LaLuO3 (P3m1, #156) was studied in DFT-LDA, where its calculated E_gap equals 3.95 eV. When LaLuO3 (Pnma) is measured, the optical gap is 5.6 eV (at an unstated temperature, on a single crystal).